Computed values

Fe2O3 (C2/m) by r2SCAN+U -> net magnetic moment 0.50 μB/atom; vs expt.: Fe2O3 (γ): saturation moment per atom 0.46 μB
(111) GaCu3Te4 surface (No. 121) by r2SCAN+rVV10 -> surface energy 0.59 J/m2
TlRb2CsAt4 (No. 166) by r2SCAN+rVV10 -> density 5.40 g/cm³, energy above competing phases 23 meV/atom
orthorhombic neodymium cobaltate by r2SCAN+U -> volume 10.8 Å³/atom; vs expt.: NdCoO3 (Pm-3m): volume 10.72 Å³/atom (diffraction)
Ba6Si (No. 11) by r²SCAN -> formation energy -0.19 eV/atom
Cu2SeO6 (P-1) by r2SCAN+rVV10 (remark: the magnetic order is undecided) -> largest atomic moment 0.65 μB, magnetisation 0.00 T, lead of parallel spins over the best other order -17 meV per magnetic atom
Ni4Fe3MgSb4 (No. 215) by r²SCAN -> calculated band gap 0.00 eV
NaFe4In2SbO12 (R3), (10-14) surface by r2SCAN+U -> surface energy 1.29 J/m2
trigonal GST-225 by vdW-DF3-opt2 -> volume 30.2 Å³/atom
SnAuV5Nb (No. 25) by r²SCAN (remark: the magnetic order is undecided) -> largest atomic moment 1.52 μB, magnetisation 0.10 T, size of the spin polarisation at Fermi level 2 %, lead of parallel spins over the best other order -50 meV per magnetic atom
ZrGa3O6 (No. 14) by r²SCAN -> density 5.88 g/cm³, energy above competing phases 51 meV/atom, cohesive energy 5.59 eV/atom
Ni2SiTe4 (No. 164) by r2SCAN+rVV10 -> volume 21.9 Å³/atom
(110) CoMn3 surface (No. 123) by r²SCAN -> surface energy 1.89 J/m2
Cu5YS4 (No. 2) by r2SCAN+rVV10 -> net magnetic moment 0.00 μB/atom
BiGeS4 (No. 18) by r2SCAN+rVV10 -> volume 25.5 Å³/atom
SrCdAlF7 (Pnma) by PET-MAD, harmonic, on a structure that the potential relaxed and DFT didn't -> lowest optical phonon at Γ (negative if imaginary) by a learned potential 38 cm⁻¹, highest phonon at Γ without the LO shift by a learned potential 672 cm⁻¹, lowest phonon among the waves that double the cell (negative if imaginary) by a learned potential 31 cm⁻¹, most imaginary phonon (negative, or 0 if there is none) by a learned potential 0 cm⁻¹, top of the phonon spectrum by a learned potential 687 cm⁻¹, mean phonon frequency by a learned potential 282 cm⁻¹